DFT results

Formula & Symmetry & Case & Method & Remark & Volume [Å³/atom] & lab value \\
\hline
FeB-type HfSi & - & +0.5% [100] uniaxial strain & GGA-PBE & - & 17.2 & unstrained HfSi (Pnma): volume 16.97 Å³/atom (diffraction) \\
ordered AlSe$_{0.5}$S$_{0.5}$ & P$\bar{6}$m2 & at p = 2 GPa & DFT-LDA & - & 21.1 & - \\
wurtzite AlN & - & - & PET-MAD-S 1.6 (machine-learned potential) & - & 10.4 & volume 10.43 Å³/atom (diffraction) \\
MgZn4S5 & R3m & -3% biaxial strain in the (0001) plane & PET-OMat-S (machine-learned potential) & - & 19.9 & - \\
ordered Hf$_{0.5}$Zr$_{0.5}$NbO$_4$ & P$\bar{4}$m2 & +1.5% isotropic strain within the (001) plane & SevenNet-0 (machine-learned potential) & - & 11.6 & - \\
NaMgAs & P4/nmm & -0.75% [001] uniaxial strain & GGA-PBE & - & 23.3 & unstrained NaMgAs (P4/nmm): volume 23.26 Å³/atom (diffraction) \\
As4P3Cl3 & Pc & +2.25% biaxial strain in the (001) plane & PET-OMAD-S+D3(BJ) (machine-learned potential) & - & 22.3 & - \\
SnGeSb4S8 & Cm & - & GGA-PBEsol & - & 24.2 & - \\
Na$_2$LiSc$_3$S$_6$ & P2/m & - & PET-MAD-S 1.6 (machine-learned potential) & - & 18.4 & - \\
ordered Sn$_{0.1}$Si$_{0.4}$Ge$_{0.5}$ & I$\bar{4}$m2 & -1.2% isotropic strain within the (001) plane & GGA-PBEsol & - & 22.5 & - \\
SnSiO4 & P63 & - & MACE-MPA-0 (machine-learned potential) & - & 19.8 & - \\
AuAgCu2 & P4/mmm & - & GGA-PBE & doubtful: it relaxed to a cell whose proportions differ from the given one's by over 8% & 14.9 & - \\
ordered CdHf$_{0.5}$Ti$_{0.5}$O$_3$ & R3 & +1% isotropic strain within the (0001) plane & PET-OMat-S (machine-learned potential) & - & 12.4 & - \\
Na & Im$\bar{3}$m & - & AM05 & - & 37.4 & volume 37.98 Å³/atom (78 K, diffraction) \\
Ga$_2$NP & P3m1 & - & GGA-PBE & - & 16.1 & - \\
LiGaTe2 & R3m & - & AM05 & - & 29.8 & - \\